HISS+SOC run on BeGeN2 [Pna21, #33], (010) face, d_slab = 5.9 Å finished: calculated band gap = 4.56 eV [lab value: bulk BeGeN2 (Pmc21): band gap 4.9 eV (powder, diffuse reflectance)]
HISS run on GaIn4AsSb4 [Imm2, #44], (100) face, d_slab = 9.0 Å finished: calculated band gap = 1.27 eV
DFT-PBEsol run on AlSr, (11-20) slab, about 9 Å thick, with indium in place of the outermost aluminum finished: calculated band gap = 0.00 eV
DFT-HSE06 run on Mo3Ti5 [Pmm2, #25] finished: calculated band gap = 0.00 eV [lab value: Ti0.625Mo0.375 (alloy, bcc, Im-3m): band gap 0 eV (a metal, no gap)]
WC run on GaCuPd [I4mm, #107], (100) face, d_slab = 4.6 Å finished: calculated band gap = 0.00 eV
HSE06+D3(BJ) run on AsSe2 [C2/m] finished: calculated band gap = 1.10 eV
DFT (LDA) run on PdCrO4 [I41md], (110) surface, 8.9 Å film finished: calculated band gap = 0.00 eV
MGGAC run on TiSe2, (001) slab, ~8 Å thick (remark: doubtful: the gap is so narrow that the bands may be crossed or inverted) finished: calculated band gap = 0.14 eV
r2SCAN+D3(BJ) run on Ta2PtTe6 [P-1, #2] finished: calculated band gap = 0.00 eV
DFT-r2SCAN run on TlPbCsCl6 [P312, #149] finished: calculated band gap = 2.39 eV
DFT-HSE06 run on AlNi4, (001) slab, about 7 Å thick, with molybdenum in place of the outermost aluminum finished: calculated band gap = 0.00 eV
DFT-PBEsol run on Ba2SrMg2As4 [C2/m] finished: calculated band gap = 0.00 eV
DFT (LDA) run on MoLaN2 [P4/mmm, #123] finished: calculated band gap = 0.00 eV
HISS run on RhV [Cmmm, #65], (100) face, d_slab = 8.6 Å finished: calculated band gap = 0.00 eV
DFT-HSE06 run on Pb6SeS3Te2 [C2] finished: calculated band gap = 0.74 eV
DFT-PBEsol run on Al2Ga3NP4, (010) slab, ~8 Å thick, indexed on the ordered crystal's axes, outermost P replaced by Sb finished: calculated band gap = 0.98 eV
DFT-r2SCAN run on Ni8In [I4/mmm] finished: calculated band gap = 0.00 eV
DFT-PBEsol run on NaKPH [P3m1, #156], (11-20) face, d_slab = 7.4 Å finished: calculated band gap = 0.50 eV
DFT-PBEsol run on wurtzite-stannite Cu2ZnGeS4 [Pmn21] finished: calculated band gap = 0.50 eV [lab value: band gap 2.25 eV (wurtz-stannite, direct)]
DFT-HSE06 run on LaLu3Al4O12 [Im-3m] finished: calculated band gap = 4.72 eV
HISS run on RhTaP [Pnma, #62], (001) face, d_slab = 7.1 Å finished: calculated band gap = 0.00 eV [lab value: bulk RhTaP (C37 (Co2Si type), Pnma): band gap 0 eV (a metal, no gap)]
AM05 run on Y4CSn2 [I4/mmm] finished: calculated band gap = 0.00 eV
GW (G₀W₀@r2SCAN) run on ordered Ga0.4Al0.6P [C2, #5], (100) face, d_slab = 8.6 Å finished: calculated band gap = 1.59 eV
DFT-HSE06 run on Co4Ga3Ge [P4/mmm] finished: calculated band gap = 0.00 eV
DFT-HSE06 run on CoNiCuAl3 [P4mm], (110) surface, 4.1 Å film finished: calculated band gap = 0.00 eV
HISS run on Sr2ZnNBi [P21/m], (010) surface, 8.4 Å film finished: calculated band gap = 1.26 eV
DFT-HSE06 run on BiPdAs [P213, #198] finished: calculated band gap = 0.00 eV
HSE12 run on RuCaP [P4/nmm, #129] finished: calculated band gap = 0.00 eV
DFT-HSE06 run on AlAg2BSe4 [I-4, #82], (100) face, d_slab = 11.5 Å finished: calculated band gap = 1.48 eV
DFT-HSE06 run on Zn2SnMgO4 [Cm, #8], (010) face, d_slab = 5.0 Å finished: calculated band gap = 2.98 eV
DFT (LDA) run on Pd2Co5 [C2/m, #12] finished: calculated band gap = 0.00 eV
DFT-HSE06 run on In2Ga3AsSb4 [Imm2] finished: calculated band gap = 0.34 eV